{"formula": "CaNa₂S₃", "sg": "P1̄", "xc": "r²SCAN", "cell volume per atom [A^3/atom]": 24}
{"formula": "TiTe2", "sg": "R-3m", "xc": "r2SCAN+rVV10", "cell volume per atom [A^3/atom]": 30, "expt.": "TiTe2 (P-3m1): volume 26.76 Å³/atom (diffraction)"}
{"formula": "Ga₅Pd₃Sr₂", "sg": "Ibam", "xc": "r²SCAN", "cell volume per atom [A^3/atom]": 20}
{"formula": "TiNb14Pt", "sg": "Cmmm", "xc": "r²SCAN", "cell volume per atom [A^3/atom]": 18}
{"formula": "La₅RhSb₂", "sg": "Pnma", "xc": "r2SCAN+rVV10", "cell volume per atom [A^3/atom]": 31}
{"formula": "S₂Se₂VY", "sg": "P1̄", "xc": "r2SCAN+rVV10", "cell volume per atom [A^3/atom]": 26}
{"formula": "IrNb₃S₆", "sg": "P6₃22", "xc": "r²SCAN", "cell volume per atom [A^3/atom]": 17}
{"formula": "NbIrGa", "sg": "P-6m2", "xc": "r²SCAN", "cell volume per atom [A^3/atom]": 15}
{"formula": "CsO₇Rb₂U₂", "sg": "Cmcm", "xc": "r2SCAN+U", "cell volume per atom [A^3/atom]": 18}
{"formula": "CaGaSb", "sg": "Cmcm", "xc": "r2SCAN+rVV10", "cell volume per atom [A^3/atom]": 27}
{"formula": "C₄H₁₃Na₅O₁₆P₂", "sg": "C2/c", "xc": "r2SCAN+rVV10", "cell volume per atom [A^3/atom]": 10, "expt.": "volume 10.11 Å³/atom (diffraction)"}
{"formula": "AgIn₃La₃", "sg": "C2/m", "xc": "r²SCAN", "cell volume per atom [A^3/atom]": 30}
{"formula": "Hf₂In₃N₃Ti₄", "sg": "C2/c", "xc": "r²SCAN", "cell volume per atom [A^3/atom]": 15}
{"formula": "CsN₂Ta", "sg": "I4̄2d", "xc": "r²SCAN", "cell volume per atom [A^3/atom]": 21}
{"formula": "Cl₆Cs₅Na", "sg": "C2/m", "xc": "r2SCAN+rVV10", "cell volume per atom [A^3/atom]": 38}
{"formula": "AlCuIrNi", "sg": "F4̄3m", "xc": "r²SCAN", "cell volume per atom [A^3/atom]": 12}
{"formula": "CdO₁₀P₂V₂", "sg": "Fdd2", "xc": "r2SCAN+U", "cell volume per atom [A^3/atom]": 11, "expt.": "volume 10.93 Å³/atom (diffraction)"}
{"formula": "NaBaUCl6", "sg": "P-31c", "xc": "r2SCAN+U", "cell volume per atom [A^3/atom]": 33}
{"formula": "Ba₃NaO₆Pa", "sg": "R3̄c", "xc": "r²SCAN", "cell volume per atom [A^3/atom]": 18}
{"formula": "La₃MgZn₄", "sg": "R3̄m", "xc": "r²SCAN", "cell volume per atom [A^3/atom]": 25}
{"formula": "K₂O₁₂Os₃V", "sg": "Cm", "xc": "r²SCAN", "cell volume per atom [A^3/atom]": 14}
{"formula": "Gd2O2(SeO4)", "sg": "I-42m", "xc": "r²SCAN", "cell volume per atom [A^3/atom]": 14}
{"formula": "C₁₂H₁₄Cl₂N₂", "sg": "Pnnm", "xc": "r2SCAN+rVV10", "cell volume per atom [A^3/atom]": 10}
{"formula": "C₂H₉N₄NaO₃S", "sg": "P1̄", "xc": "r2SCAN+rVV10", "cell volume per atom [A^3/atom]": 10, "expt.": "volume 10.42 Å³/atom (296 K, diffraction)"}
{"formula": "Br₂CsISn perovskite", "sg": "P4/mmm", "xc": "r2SCAN+rVV10", "cell volume per atom [A^3/atom]": 41}
{"formula": "PSc₂Te", "sg": "R3m", "xc": "r²SCAN", "cell volume per atom [A^3/atom]": 22}
{"formula": "CoCr₂Li₂O₆", "sg": "C2/m", "xc": "r2SCAN+U", "cell volume per atom [A^3/atom]": 9}
{"formula": "GeMn₃O₆", "sg": "R3", "xc": "r2SCAN+U", "cell volume per atom [A^3/atom]": 10}
{"formula": "Y8Ir", "sg": "P-62m", "xc": "r²SCAN", "cell volume per atom [A^3/atom]": 30}
{"formula": "Br₆I₂K", "sg": "C2/c", "xc": "r2SCAN+rVV10", "cell volume per atom [A^3/atom]": 37}
{"formula": "NiRb₂S₄W", "sg": "Fddd", "xc": "r2SCAN+rVV10", "cell volume per atom [A^3/atom]": 26}
{"formula": "AcAlI", "sg": "P3̄m1", "xc": "r2SCAN+rVV10", "cell volume per atom [A^3/atom]": 36}